DFT results

DFT (PBEsol) predicts that tetragonal Pt$_{5}$PbP (space group #123) ((110) in-plane biaxial strain of -2.4%) has a N(E) within ~0.2 eV of E$_{F}$ of 0.437 states/eV per atom, an energy relative to the unstrained structure of 23.09 meV per atom and an average in-plane stress (σ$_{xx}$ + σ$_{yy}$)/2 (tensile > 0) of -9.214 GPa. mBEEF predicts that Li2SiTeO6 (space group R3) has a V/N of 10 Å^3/atom. PBEsol+DMFT gives VAu6Zn (space group P4/mmm) a theoretical bandgap energy of 0.0 eV. r2SCANh predicts that spinel Ni$_{2}$GeO$_{4}$ has a theoretical bandgap energy of 3.4 eV. rMS-RPBEl gives tetragonal HfPdAg (space group #107) a V/N of 17 Å^3/atom. BLYP predicts that La2Se2HF (space group P-6m2) has a hole effective mass m$_{h}$* harmonically averaged over directions of 1.113 m_e, a G$_{VRH}$ of 38.45 GPa, a polycrystalline Young's modulus (Hill) of 96.49 GPa, a C$_{11}$ of 128.2 GPa and a C$_{12}$ of 53.16 GPa. mBEEF gives chalcopyrite AgAlSe$_{2}$ a V/N of 25 Å^3/atom. When it is measured, the volume is 23.83 Å³/atom (diffraction). HLE16 gives tetragonal Li$_{2}$BaSiO$_{4}$ (space group #121) an average high-frequency dielectric constant of 2.727, a directionally averaged long-wavelength refractive index of 1.651 and a double refraction (n$_{e}$ − n$_{o}$) of 0.020.